DFT results

Calculations on ScSbO₃ (R3m) with hybrid DFT (HSE06) yield a calculated Eg^dir of 4.80 eV, a calculated band gap with SOC of 4.71 eV, a ρ of 4.82 g/cm^3 and an energy relative to competing phases of 69 meV atom⁻¹. Calculations on CaHf₃O₇ (R3̄m) with hybrid DFT (HSE06) yield a calculated Eg^dir of 4.77 eV and a calculated band gap with SOC of 4.74 eV. With hybrid DFT (HSE06), we obtain for Ba₂Ga₂Se₅ (Pbca) a calculated Eg^dir of 2.71 eV and a calculated band gap with SOC of 2.64 eV. Calculations on KNbO₂ (P6₃/mmc) with hybrid DFT (HSE06) yield a calculated Eg^dir of 2.27 eV. With hybrid DFT (HSE06), we obtain for GdLu₆AlMo₁₂O₄₈ (P1) a calculated Eg^dir of 5.35 eV. Calculations on SrTi₄(AsO₄)₆ (R3̄) with hybrid DFT (HSE06) yield a calculated Eg^dir of 4.91 eV. Calculations on Na3TaSe4 (P-421c) with hybrid DFT (HSE06) yield a calculated Eg^dir of 2.44 eV and a calculated band gap with SOC of 2.36 eV. Calculations on farringtonite magnesium phosphate (P2₁/c) with hybrid DFT (HSE06) yield a calculated Eg^dir of 7.16 eV. Calculations on AlTaO4 (Pbcn) with hybrid DFT (HSE06) yield a calculated Eg^dir of 5.03 eV and a calculated band gap with SOC of 4.98 eV. With hybrid DFT (HSE06), we obtain for CuGaTeS (Cc) a calculated Eg^dir of 1.65 eV, a calculated band gap with SOC of 1.57 eV, a ρ of 5.30 g/cm^3 and an energy relative to competing phases of 39 meV atom⁻¹. With r2SCAN+U, we obtain for Ni(BF₄)F (C2/c) a calculated Eg^dir of 4.53 eV. With r2SCAN+U, we obtain for (VO)2P2O7 (Pbcn) a calculated Eg^dir of 2.01 eV. Calculations on copper(I) vanadate (P1̄) with r2SCAN+U yield a calculated Eg^dir of 0.44 eV. Experimentally, Cu3VO4 (I-42m) has an optical gap of 1.17 eV (roughly, at an unstated temperature, by diffuse reflectance, on a powder). With hybrid DFT (HSE06), we obtain for Li₂VO₃(OH) (P2₁) a calculated Eg^dir of 5.50 eV. Calculations on Sr₃IrO₆ (P2₁/c) with hybrid DFT (HSE06) yield a calculated Eg^dir of 2.09 eV. Calculations on Ir2SbP3 (P21) with hybrid DFT (HSE06) yield a calculated Eg^dir of 1.63 eV and a calculated band gap with SOC of 1.20 eV. Calculations on MgTiTeO6 (P312) with PBE0 yield a calculated Eg^dir of 5.07 eV, a calculated band gap with SOC of 4.98 eV and a ρ of 4.89 g/cm^3. With hybrid DFT (HSE06), we obtain for YAl₃Te₆ (P3̄1c) a calculated Eg^dir of 2.41 eV and a calculated band gap with SOC of 2.16 eV. With hybrid DFT (HSE06), we obtain for Cs₅Cd₄As₂Te₂I₃ (Pmmm) a calculated Eg^dir of 1.87 eV and a calculated band gap with SOC of 1.72 eV. Calculations on SrCuRhS₃ (P3̄1m) with hybrid DFT (HSE06) yield a calculated Eg^dir of 2.11 eV and a calculated band gap with SOC of 1.62 eV. With hybrid DFT (HSE06), we obtain for InAlN2 (I-42d) a calculated Eg^dir of 2.57 eV. In the lab, Al0.5In0.5N (alloy, wurtzite, P63mc) shows an optical gap of 2.56 eV (film, sputtered on sapphire, degenerate n-type 10^20-10^21 cm-3, Burstein-Moss shifted). With hybrid DFT (HSE06), we obtain for AgAlSeS (P1) a calculated Eg^dir of 2.85 eV and a calculated band gap with SOC of 2.81 eV. Calculations on Li₂CuPO₄ (Pmn2₁) with hybrid DFT (HSE06) yield a calculated Eg^dir of 3.87 eV, a ρ of 3.52 g/cm^3 and an energy relative to competing phases of 34 meV atom⁻¹. Calculations on Be2Si2SbAs3 (P1) with hybrid DFT (HSE06) yield a calculated Eg^dir of 1.48 eV and a calculated band gap with SOC of 1.32 eV.